CdZnS2 (P3m1), P3m1 configuration, 25% heteroatomic pairs by PBE → computed band-gap energy 1.40 eV
HfZr3O8 (P-4m2), ε = -2.4% along [001], all other strain components zero by HSE06@PBE → computed band-gap energy 5.98 eV
TaNb3N4 (Pmm2), biaxially strained by +4.5% in the (001) plane, cell otherwise fixed by PBE → computed band-gap energy 0.00 eV
Ge5Si11 (Pm) by PBE0@PBE → computed band-gap energy 1.62 eV
Sr2NCl (R-3m), (0001)-plane biaxial strain: -1.5% by HSE06@PBE → computed band-gap energy 3.02 eV
LiF2H (R-3m), biaxially strained by +2% in the (0001) plane, cell otherwise fixed by PBE0@PBE → computed band-gap energy 10.90 eV
Cd4HgTe5 (I-4), (001)-plane biaxial strain: +2% by PBEsol → computed band-gap energy 0.21 eV [measured: unstrained Cd4HgTe5 (alloy, F-43m): band gap 1.05 eV (300 K, optical transmission)]
AgCuCl2 (P3m1), biaxially strained by +3.6% in the (0001) plane, cell otherwise fixed by r2SCAN → computed band-gap energy 0.55 eV
MgLiBi (P4/nmm) by PBEsol → computed band-gap energy 0.00 eV [measured: MgLiBi (antifluorite type, F-43m): band gap 0.4 eV]
Ba2TiSnO6 (P4/mmm) by HSE06 → computed band-gap energy 3.30 eV
HgCl2 (Cmce) by HSE06@PBE → computed band-gap energy 4.01 eV [measured: HgCl2 (Pnma): band gap 4.4 eV]
Sr2HfZrO6 (P4/mmm) by HSE03 → computed band-gap energy 4.79 eV